Simulation summary

r2SCAN+SOC run on Sr6IrO [P-31m, trigonal] finished: theoretical bandgap = 0.00 eV
GW (G0W0 from HSE06) run on MgGa2SnO6 [P-3m1, trigonal] finished: theoretical bandgap = 3.24 eV
r2SCAN run on W2Mo [Cmcm, orthorhombic], biaxial ε∥ = +2.4%, (001) plane finished: theoretical bandgap = 0.00 eV
r2SCAN+D3(BJ) run on Sn2CdS3 [Cmmm], Amm2 order finished: theoretical bandgap = 0.00 eV
HSE06 run on keatite (SiO2), uniaxial strain ε = -1.5% along [001] finished: theoretical bandgap = 7.50 eV; vs measured: unstrained SiO2 (phase not stated): band gap 9.0 eV (indirect)
HSE06 run on Zr4Ti2WBi [Amm2, orthorhombic] finished: theoretical bandgap = 0.00 eV
HSE06 run on CaSnC2O6 [R-3, rhombohedral], biaxial ε∥ = -1.5%, (0001) plane finished: theoretical bandgap = 4.63 eV
PBEsol run on K2LiAg3V2O8 [P-4, tetragonal], biaxial ε∥ = +1%, (001) plane finished: theoretical bandgap = 1.53 eV
rVV10 run on C26H12F6P2S4 [P-1] finished: theoretical bandgap = 1.15 eV
HLE17 run on Ge3Cl2Br4 [P-3m1, trigonal], biaxial ε∥ = +3.6%, (0001) plane finished: theoretical bandgap = 2.94 eV
PBEsol run on Ta4N5 [I4/m, tetragonal], [100] axis strained by -4.5%, remaining dimensions unchanged finished: theoretical bandgap = 0.00 eV
r2SCAN+SOC run on VW3S4Se4 [Imm2] finished: theoretical bandgap = 0.00 eV
PBEsol+DMFT run on MgV2O6 [P-31m, trigonal] finished: theoretical bandgap = 2.03 eV
PBEsol+SOC run on RbCuMnTe2 [I-4m2, tetragonal] finished: theoretical bandgap = 0.00 eV
HSE06 run on ordered PbZnSe0.5Te0.75S0.75 [Pm, monoclinic], fixed Pb4Sn4Se2Te3S3 cell (remark: doubtful: a control may not isolate what it is meant to, or may not be quite as described) finished: theoretical bandgap = 1.16 eV
r2SCAN run on Au2In5 [C2/m, monoclinic] finished: theoretical bandgap = 0.00 eV
SCAN+rVV10 run on Hf3B2N [P-3m1, trigonal], uniaxial strain ε = +2.4% along [0001] finished: theoretical bandgap = 0.00 eV
DD-RSH-CAM run on ZrS3 [P2_1/m, monoclinic], [001]–[010] shear strain: +6.75% finished: theoretical bandgap = 2.12 eV; vs measured: unstrained ZrS3 (P21/m): band gap 2.0 eV (roughly, at an unstated temperature)
HSE06 run on Cu2CdGeS2Se2 [C2, monoclinic] finished: theoretical bandgap = 1.30 eV
PBEsol run on KScSe2 [P3m1, trigonal] finished: theoretical bandgap = 1.52 eV
HSE06 run on ordered Ba0.5Sr0.5Zr0.5Ti0.5O3 [F-43m, cubic], uniaxial strain ε = +3% along [001] finished: theoretical bandgap = 3.77 eV
HSE06 run on C2H4N2NiO4 [P2_1/c, monoclinic] (remark: not the ground state) finished: theoretical bandgap = 4.92 eV
DD-RSH-CAM run on Ca3Ga2O6 [I4/mmm, tetragonal] finished: theoretical bandgap = 4.76 eV
SCAN run on dimorphite (As4S3) [Pnma, orthorhombic], biaxial ε∥ = +0.5%, (001) plane finished: theoretical bandgap = 2.33 eV
PBEsol+DMFT run on Nb2Cr3Ru [R-3m, rhombohedral] finished: theoretical bandgap = 0.00 eV
r2SCAN run on Ru3Rh4Co [Amm2, orthorhombic] finished: theoretical bandgap = 0.00 eV
LDA run on Ti3CoBi [P2_1/m, monoclinic] finished: theoretical bandgap = 0.00 eV
mBJ run on SbGa3S4Te2 [Cm, monoclinic] finished: theoretical bandgap = 1.20 eV
TASK run on HfCo2Ni2Ga3 [P-4m2, tetragonal] finished: theoretical bandgap = 0.00 eV
MVS run on tetragonal CrB [I4_1/amd, tetragonal], pressure: 10 GPa finished: theoretical bandgap = 0.00 eV; vs measured: CrB (orthorhombic, Bf type, Cmcm) at ambient pressure: band gap 0 eV (metallic, no gap)
vdW-DF-cx run on Mo2WN [P6_3/mmc, hexagonal] finished: theoretical bandgap = 0.00 eV
HSE06 run on BaYPt4 [F-43m, cubic] finished: theoretical bandgap = 0.00 eV